Computed values

At the PBE+D3 level, Cu3P (copper(I) phosphide) (P63/mmc, hexagonal) shows a cell volume per atom of 12.3 Å^3/atom. Measurements on Cu3P (P63cm) find a volume of 12.48 Å³/atom (diffraction).